First-principles data

orthorhombic Rh3Ni5 (Cmmm) / DFT (r2SCAN) (remark: doubtful) / ΔHf 0.0 eV per atom
orthorhombic SrPtAuAl5 (Imm2) / hybrid DFT (HSE06) (remark: doubtful: it includes the strain energy of another functional's geometry) / ΔHf -0.7 eV per atom
trigonal ordered Al0.875In0.125P (P-3m1) / DFT-PBEsol / ΔHf -0.3 eV per atom
BaSrCd4 (F-43m) / DFT (r2SCAN) / ΔHf -0.3 eV per atom
tetragonal La4YCu5 (P4/mmm) / PET-OMat-S (machine-learned potential) / ΔHf -0.2 eV per atom
tetragonal Co2Pt3 (I4/mmm) / mBEEF (remark: doubtful: it includes the strain energy of another functional's geometry) / ΔHf -0.2 eV per atom
tetragonal Y3Au2Zn (P4/mmm) / PET-OMAD-S (machine-learned potential) / ΔHf -0.7 eV per atom
Rb3Ag3As2 (R-3m) / hybrid DFT (HSE06) / ΔHf -0.4 eV per atom
monoclinic VNbO4 (C2/m) / DFT-PBEsol / ΔHf -2.6 eV per atom
tetragonal Rh3Sn (I4/mmm) / WC (remark: doubtful: it includes the strain energy of another functional's geometry) / ΔHf -0.2 eV per atom
Hf2MoIn (P4/mmm) / PET-OMAD-S (machine-learned potential) / ΔHf -0.2 eV per atom
spinel CdAl2O4 / DFT-PBEsol / ΔHf -2.5 eV per atom; vs experiment: formation enthalpy = -1917 kJ/mol (298 K, Kubaschewski's thermochemical tables)